First-principles data

1. bismuth hafnium fluoride BiHfF7 (P21, no. 4): r2SCAN meta-GGA atomic volume 16.3 Å³/atom
2. RaCuN (Cmcm): r2SCAN+rVV10 atomic volume 22.6 Å³/atom
3. tin ruthenium molybdenum selenide SnRu6Mo12Se24 (P-1, no. 2): r2SCAN+rVV10 atomic volume 21.1 Å³/atom
4. lithium tungsten phosphide LiW2P3 (P63/mmc, no. 194), ISPIN = 1: DFT (PBE) atomic volume 15.5 Å³/atom
5. Hf5Sn3H8 (P4/mmm): r2SCAN meta-GGA atomic volume 13.0 Å³/atom
6. rhombohedral calcium uranate, ISPIN = 1: r2SCAN meta-GGA atomic volume 12.7 Å³/atom
7. erbium iron boride ErFe2B2 (I4/mmm, no. 139): r2SCAN meta-GGA atomic volume 11.3 Å³/atom [experimental value: volume 11.60 Å³/atom (diffraction)]
8. La-Pd-Cu compound LaPdCu4 (F-43m, no. 216): r2SCAN meta-GGA atomic volume 15.3 Å³/atom
9. Sm-Cd-Sn compound SmCdSn (P-62m, no. 189): r2SCAN meta-GGA atomic volume 26.2 Å³/atom
10. barium scandium nitride BaSc3N (Pm-3m, no. 221): r2SCAN meta-GGA atomic volume 21.2 Å³/atom
11. beryllium aluminum tin oxide Be2Al2SnO7 (R32, no. 155): r2SCAN+rVV10 atomic volume 12.3 Å³/atom
12. ordered Ba0.5Ca0.5O (P63mc, no. 186): r2SCAN meta-GGA atomic volume 20.1 Å³/atom